Computed values

| Crystal | Space group | System | Functional | Remark | Result | experimental value |
|---|---|---|---|---|---|---|
| ZnSnO2 | Pm | - | GGA-PBEsol | - | a-axis length 3.505 angstrom; cell length b 3.386 angstrom; lattice parameter c 5.176 angstrom; density ρ 6.028 g/cm³; ⟨dNN⟩ 2.008 angstrom; interaxial angle β in the conventional cell 104.3 deg | - |
| Pt2Hg2O7 | Fd-3m | - | GGA-PBE | - | a-axis length 10.33 angstrom; density ρ 10.88 g/cm³; ⟨dNN⟩ 2.061 angstrom; minimum distance from Pt to its nearest neighbors 1.995 angstrom; maximum first-shell Pt–neighbour separation r_max 1.995 angstrom | - |
| Cu3TeS3Cl | R3m | (0001) plane strained biaxially by +2% | GGA-PBEsol | - | a-axis length 7.425 angstrom; lattice parameter c 9.992 angstrom; density ρ 4.698 g/cm³; ⟨dNN⟩ 2.305 angstrom; minimum distance from Cl to its nearest neighbors 2.446 angstrom; maximum first-shell Cl–neighbour separation r_max 2.446 angstrom | unstrained Cu3TeS3Cl (R3m): a = 7.361, c = 10.401 Å (293 K, diffraction) |
| Zn4S3O | P3m1 | (0001) plane strained biaxially by -2% | GGA-PBEsol | - | a-axis length 3.587 angstrom; lattice parameter c 12.06 angstrom; density ρ 4.616 g/cm³; ⟨dNN⟩ 2.168 angstrom; minimum distance from Zn to its nearest neighbors 1.953 angstrom; maximum first-shell Zn–neighbour separation r_max 2.303 angstrom | - |
| ordered W0.25Mo0.75N | Fmm2 | - | GGA-PBEsol | - | a-axis length 5.678 angstrom; cell length b 5.693 angstrom; lattice parameter c 9.868 angstrom; density ρ 10.99 g/cm³; ⟨dNN⟩ 2.155 angstrom; minimum distance from Mo to its nearest neighbors 2.151 angstrom | - |
| WSTe | P-6m2 | - | PBE+D3(BJ) | - | a-axis length 3.308 angstrom; lattice parameter c 12.94 angstrom; density ρ 9.304 g/cm³; ⟨dNN⟩ 2.569 angstrom; minimum distance from S to its nearest neighbors 2.443 angstrom; maximum first-shell S–neighbour separation r_max 2.443 angstrom | - |
| ordered Zn0.5Cd0.5Ga0.5Al1.5O4 | R3m | - | GGA-PBEsol | - | a-axis length 5.842 angstrom; lattice parameter c 14.54 angstrom; density ρ 5.292 g/cm³; ⟨dNN⟩ 1.944 angstrom; minimum distance from Ga to its nearest neighbors 1.981 angstrom; maximum first-shell Ga–neighbour separation r_max 2.016 angstrom | - |
| ordered Ge0.5Si0.5O2 | Cc | (001) plane strained biaxially by +0.8% | GGA-PBE | - | a-axis length 5.159 angstrom; cell length b 8.951 angstrom; lattice parameter c 8.491 angstrom; density ρ 2.792 g/cm³; minimum distance from O to its nearest neighbors 1.636 angstrom; strain component in the direction normal to (001) -0.221 % | - |
| AgAl5S8 | F-43m | at 6 GPa | GGA-PBE | - | a-axis length 9.979 angstrom; density ρ 3.337 g/cm³; ⟨dNN⟩ 2.320 angstrom; minimum distance from Al to its nearest neighbors 2.305 angstrom; maximum first-shell Al–neighbour separation r_max 2.480 angstrom; relative change in volume ΔV/V0 -6.056 % | Ag0.5Al2.5S4 (alloy, spinel, Fd-3m) at ambient pressure: density 3.26 g/cm³ (X-ray density) |
| MnFePtNi | Pmmm | (001) plane strained biaxially by -1.6% | GGA-PBEsol | - | a-axis length 3.580 angstrom; cell length b 3.602 angstrom; lattice parameter c 3.738 angstrom; density ρ 12.56 g/cm³; ⟨dNN⟩ 2.540 angstrom; minimum distance from Pt to its nearest neighbors 2.540 angstrom | - |
| NaSc2AuO4 | C2/m | under uniaxial strain of -0.8% in the [100] direction | GGA-PBE | - | a-axis length 12.61 angstrom; cell length b 3.264 angstrom; lattice parameter c 5.614 angstrom; density ρ 5.424 g/cm³; ⟨dNN⟩ 2.074 angstrom; minimum distance from Sc to its nearest neighbors 2.088 angstrom | - |
| HgAlGaS4 | P2 | - | GGA-PBEsol | - | a-axis length 5.509 angstrom; cell length b 10.22 angstrom; lattice parameter c 5.513 angstrom; density ρ 4.554 g/cm³; ⟨dNN⟩ 2.310 angstrom; interaxial angle β in the conventional cell 90.00 deg | - |
| ordered Sn0.5Si0.125Ge0.375 | P3m1 | - | GGA-PBE | - | a-axis length 4.350 angstrom; lattice parameter c 14.30 angstrom; density ρ 5.106 g/cm³; ⟨dNN⟩ 2.617 angstrom | - |
| ordered In0.5Al0.5P0.5Sb0.5 | Pmm2 | pressurized to 1 GPa | GGA-PBEsol | - | a-axis length 5.222 angstrom; cell length b 5.210 angstrom; lattice parameter c 3.135 angstrom; density ρ 5.734 g/cm³; ⟨dNN⟩ 2.688 angstrom; minimum distance from In to its nearest neighbors 2.661 angstrom | - |
| Li3Al2 | R-3m | (0001) plane strained biaxially by +1% | GGA-PBEsol | - | a-axis length 4.486 angstrom; lattice parameter c 14.10 angstrom; density ρ 1.517 g/cm³; ⟨dNN⟩ 2.742 angstrom; maximum first-shell Li–neighbour separation r_max 3.248 angstrom; strain component in the direction normal to (0001) -0.067 % | unstrained Li3Al2 (R-3m): a = 4.508, c = 14.259 Å |
| 2H-MoTe2 | - | - | rev-vdW-DF2 | - | a-axis length 3.534 angstrom; lattice parameter c 14.06 angstrom; density ρ 7.667 g/cm³; ⟨dNN⟩ 2.731 angstrom; minimum distance from Mo to its nearest neighbors 2.731 angstrom; maximum first-shell Mo–neighbour separation r_max 2.731 angstrom | a = 3.519, c = 13.964 Å (2H, slightly Te-deficient, MoTe2-x with x 0.01 to 0.1), density 7.78 g/cm³ (hexagonal, powder, theoretical density from lattice constants) |
| SnGe2SeTe2 | P3m1 | (0001) plane strained biaxially by -1.5% | GGA-PBEsol | - | a-axis length 4.108 angstrom; lattice parameter c 10.59 angstrom; density ρ 6.418 g/cm³; ⟨dNN⟩ 2.821 angstrom; minimum distance from Te to its nearest neighbors 2.819 angstrom; maximum first-shell Te–neighbour separation r_max 3.088 angstrom | - |
| 8H-SiC | - | under uniaxial strain of +0.8% in the [1-100] direction | GGA-PBE | - | a-axis length 3.113 angstrom; lattice parameter c 20.23 angstrom; density ρ 3.153 g/cm³; ⟨dNN⟩ 1.898 angstrom; minimum distance from C to its nearest neighbors 1.897 angstrom; maximum first-shell C–neighbour separation r_max 1.905 angstrom | unstrained SiC (2H wurtzite, P63mc): density 3.2 g/cm³ (single crystal, X-ray density, X-ray diffraction); unstrained SiC (8H, P63mc): a = 3.078, c = 20.108 Å |
| AuCu2Cl3 | P3m1 | - | GGA-PBEsol | - | a-axis length 3.636 angstrom; lattice parameter c 20.75 angstrom; density ρ 6.015 g/cm³; ⟨dNN⟩ 2.247 angstrom | - |
| ordered Si0.5Ge0.5 | R-3m | - | GGA-PBE | - | a-axis length 3.971 angstrom; lattice parameter c 19.42 angstrom; density ρ 3.784 g/cm³; ⟨dNN⟩ 2.397 angstrom; minimum distance from Ge to its nearest neighbors 2.431 angstrom; maximum first-shell Ge–neighbour separation r_max 2.495 angstrom | - |
| In2GaTe2Se | P3m1 | (0001) plane strained biaxially by -3% | GGA-PBEsol | - | a-axis length 4.092 angstrom; lattice parameter c 10.57 angstrom; density ρ 6.864 g/cm³; ⟨dNN⟩ 2.910 angstrom; minimum distance from In to its nearest neighbors 2.863 angstrom; maximum first-shell In–neighbour separation r_max 3.055 angstrom | - |
| La2Ag4TlCd | P4/mmm | - | r²SCAN | - | a-axis length 5.094 angstrom; lattice parameter c 7.265 angstrom; density ρ 9.037 g/cm³; ⟨dNN⟩ 3.111 angstrom; minimum distance from Ag to its nearest neighbors 3.093 angstrom; maximum first-shell Ag–neighbour separation r_max 3.755 angstrom | - |
| CrFe4B2Si | I4/mcm | pressurized to 10 GPa | GGA-PBEsol | - | a-axis length 5.467 angstrom; lattice parameter c 9.804 angstrom; density ρ 7.370 g/cm³; ⟨dNN⟩ 2.073 angstrom; minimum distance from Fe to its nearest neighbors 2.075 angstrom; maximum first-shell Fe–neighbour separation r_max 2.115 angstrom | - |
| Ba2InTaO6 | P4/mmm | - | GGA-PBEsol | - | a-axis length 4.112 angstrom; lattice parameter c 8.418 angstrom; density ρ 7.774 g/cm³; ⟨dNN⟩ 2.174 angstrom; minimum distance from Ba to its nearest neighbors 2.825 angstrom; maximum first-shell Ba–neighbour separation r_max 3.064 angstrom | - |
| ordered PdGe0.5Si0.5 | Pmn21 | (001) plane strained biaxially by +0.75% | r²SCAN | - | a-axis length 3.489 angstrom; cell length b 5.792 angstrom; lattice parameter c 6.167 angstrom; density ρ 8.355 g/cm³; ⟨dNN⟩ 2.476 angstrom; minimum distance from Ge to its nearest neighbors 2.518 angstrom | - |
| anatase-type ZrO2 | - | under uniaxial strain of -1% in the [001] direction | GGA-PBEsol | - | a-axis length 4.014 angstrom; lattice parameter c 10.55 angstrom; density ρ 4.813 g/cm³; ⟨dNN⟩ 2.069 angstrom; minimum distance from O to its nearest neighbors 2.069 angstrom; maximum first-shell O–neighbour separation r_max 2.137 angstrom | unstrained ZrO2 (phase not stated): density 5850 kg/m³, or 5.85 g/cm³ |
| CdZn5O6 | Cm | (100) plane strained biaxially by +0.8% | GGA-PBE | - | a-axis length 17.30 angstrom; cell length b 3.350 angstrom; lattice parameter c 5.420 angstrom; density ρ 5.660 g/cm³; ⟨dNN⟩ 2.014 angstrom; minimum distance from Cd to its nearest neighbors 2.176 angstrom | - |
| Au2NiAg | F-43m | - | GGA-PBE | - | a-axis length 6.383 angstrom; density ρ 14.31 g/cm³; ⟨dNN⟩ 2.764 angstrom | - |
| ordered NbAs0.25P0.75 | C2 | under uniaxial strain of +2% in the [010] direction | GGA-PBEsol | - | a-axis length 4.713 angstrom; cell length b 11.59 angstrom; lattice parameter c 4.713 angstrom; density ρ 6.963 g/cm³; ⟨dNN⟩ 2.532 angstrom; minimum distance from Nb to its nearest neighbors 2.521 angstrom | - |
| Ti2HfMoSi4 | Pmm2 | - | GGA-PBE | - | a-axis length 3.590 angstrom; cell length b 7.502 angstrom; lattice parameter c 4.625 angstrom; density ρ 6.434 g/cm³; ⟨dNN⟩ 2.592 angstrom; minimum distance from Si to its nearest neighbors 2.552 angstrom | - |
| CoNiI4 | C2/m | (100) plane strained biaxially by +2% | rev-vdW-DF2 | - | a-axis length 12.88 angstrom; cell length b 3.954 angstrom; lattice parameter c 6.829 angstrom; density ρ 6.076 g/cm³; ⟨dNN⟩ 2.680 angstrom; minimum distance from Co to its nearest neighbors 2.653 angstrom | - |
| Mn2NiS2Se | P3m1 | (11-20) plane strained biaxially by -1% | GGA-PBEsol | doubtful | a-axis length 3.472 angstrom; lattice parameter c 8.473 angstrom; density ρ 5.800 g/cm³; ⟨dNN⟩ 2.389 angstrom; minimum distance from Ni to its nearest neighbors 2.262 angstrom; maximum first-shell Ni–neighbour separation r_max 2.267 angstrom | - |